| crystal | symmetry | case | experiment | functional | remark | maximum atom-resolved spin moment [Bohr magnetons] |
|---|---|---|---|---|---|---|
| MnPtS4 | - | sheet | - | HSEsol | - | 3.459 |
| chromium sulfur bromide (CrSBr) | Pmmn, orthorhombic | nanosheet, 1 ML | - | rev-vdW-DF2 | - | 2.885 |
| TiVP4O14 | P1 | - | - | WC | - | 0.980 |
| MnFe2Al | Immm | under +0.75% of biaxial strain in the (100) plane ({110} on the underlying cubic axes) | - | r²SCAN | doubtful: the moment doesn't fit the electron count, so bands are partly filled on this k-mesh | 3.248 |
| GeCrTe3 | R-3, rhombohedral | - | ordered moment = 3 μB (layered van der Waals crystal, ferromagnetic, single crystal, for Cr, 10 K, magnetization) | LDA+U | - | 3.405 |
| B1 rubidium chloride | - | neutral Cl monovacancy (V_Cl), simulation box of 32 atoms | - | PBEsol | - | 0.011 |
| CdMnCl4 | C2/m, monoclinic | nanosheet, 1 ML | - | rev-vdW-DF2 | - | 4.437 |
| Cd3Mn2Te5 | Cm | - | - | RPBE | - | 4.258 |
| BiMn2SbO6 | R3, rhombohedral | - | - | PBE | - | 3.748 |
| CoIr2 | C2/c | (001) surface, 4.3 Å film | - | PBEsol | doubtful | 1.510 |
| monoclinic sodium nickelate | - | (100) face, 10.0 Å thick | - | r²SCAN | - | 0.855 |
| calcite LuBO3 | R-3c | Zn substituting for B, 16.7% Zn | - | PBEsol | - | 0.153 |
| Na2MnCl4 | Pbam, orthorhombic | (010) face, 12.0 Å thick | - | PBE+U | - | 4.635 |
| alpha-BFO | - | - | ordered moment = 3.7 μB (perovskite, for Fe, neutron diffraction) | r2SCAN+rVV10 | - | 3.747 |
| Ag2CeYSe4 | C2/m, monoclinic | - | - | PBEsol | - | 0.937 |
| SiGe | P-6m2, hexagonal | N incorporated on the Ge sublattice (N_Ge), +0.8% biaxial strain in the (0001) plane, 1/18 doping | - | r²SCAN | - | 0.189 |